First-principles data

According to DFT (PBEsol), TaWMoP3 (space group #38) (+2.4% axial strain in the [100] direction) has a density of states within about 0.2 eV of the Fermi energy of 0.433 states/eV per atom, a strain energy per atom of 9.149 meV per atom and a uniaxial tensile stress (negative in compression) of 8.264 GPa. At the DFT (PBE) level, GaAlNAs (space group Pmm2) (+1.8% shear strain between [001] and [100]) shows a density of states within about 0.2 eV of the Fermi energy of 0.163 states/eV per atom, a mean magnitude of the group velocity on the Fermi surface of 4.740 10⁵ m/s, a strain energy per atom of 1.171 meV per atom and a stress in shear of 1.265 GPa. At the SCAN level, RhPt (space group #166) (sheared by +3.38% between the [0001] and [11-20] axes) shows a density of states within about 0.2 eV of the Fermi energy of 1.535 states/eV per atom, a mean magnitude of the group velocity on the Fermi surface of 4.659 10⁵ m/s, a strain energy per atom of 5.593 meV per atom and a stress in shear of 4.200 GPa. According to DFT (PBEsol), rock salt tin arsenide has a density of states within about 0.2 eV of the Fermi energy of 0.320 states/eV per atom and a mean magnitude of the group velocity on the Fermi surface of 14.83 10⁵ m/s. According to revTPSS, PbGe7 (space group #156) has a density of states within about 0.2 eV of the Fermi energy of 0.140 states/eV per atom. At the LAK level, NdAlGe (space group #109) (+2.4% equibiaxial strain in (001)) shows a density of states within about 0.2 eV of the Fermi energy of 0.951 states/eV per atom, a spin polarization ratio near the Fermi energy of 73.09 %, a maximum spin magnetic moment on a single atom of 3.013 μ_B, a strain energy per atom of 9.862 meV per atom and an average in-plane normal stress (+ tensile, − compressive) of 2.805 GPa. Measurements on unstrained NdAlGe (tetragonal LaPtSi type, I41md) find an ordered moment of 3.03 μB (for Nd, 1.5 K, single crystal neutron diffraction). According to PW91, an atomically thin sheet of Mo2ReS3Se3 (under an in-plane biaxial strain of +1%) has a density of states within about 0.2 eV of the Fermi energy of 0.413 states/eV per atom. According to DFT (PBEsol), AuNi (space group #129) has a density of states within about 0.2 eV of the Fermi energy of 1.056 states/eV per atom, a mean magnitude of the group velocity on the Fermi surface of 2.733 10⁵ m/s, a spin polarization ratio near the Fermi energy of -60.39 % and a maximum spin magnetic moment on a single atom of 0.460 μ_B.